Calculated properties

| Crystal | Symmetry | experiment | Functional | Remark | E_form [eV per atom] |
|---|---|---|---|---|---|
| CaCuP | No. 194 | - | rev-vdW-DF2 | - | -0.92 |
| Zr3Sn2S5Se5 | No. 156 | - | r2SCAN+rVV10 | - | -1.24 |
| V2PdGa | No. 123 | - | RPA@r2SCAN | - | -0.33 |
| TlPbGaH6 | No. 156 | - | LDA | - | 0.23 |
| Y2BiTe | R-3m | - | MS-PBEl | - | -1.21 |
| Li3Ag3Sb2O8 | No. 146 | - | AM05 | - | -1.01 |
| SnPbSeTe | No. 186 | - | BEEF-vdW | - | -0.30 |
| CuAlSTe | No. 24 | - | LDA | - | -0.56 |
| Ni2CuAl | No. 123 | Ni2CuAl (alloy, Pm-3m): formation enthalpy -155.6 kJ/mol (high-temperature direct reaction calorimetry) | RPA@r2SCAN | - | -0.35 |
| Ca2Sc2Si2O | No. 139 | - | r2SCAN | - | -1.50 |
| Ag2CdGeSe4 | I-4 | - | r2SCAN | - | -0.38 |
| CsKMnF2Cl4 | No. 119 | - | r2SCAN | - | -2.14 |
| Mg2AuN | No. 166 | - | LDA | doubtful: it includes the strain energy of another functional's geometry | -0.73 |
| CaY3 | No. 187 | - | HSE06 | doubtful: it includes the strain energy of another functional's geometry | 0.05 |
| Y4AsP2Se | No. 10 | - | HSE06 | - | -1.96 |
| YCuAl5 | P4/mmm | - | r2SCAN+rVV10 | - | -0.30 |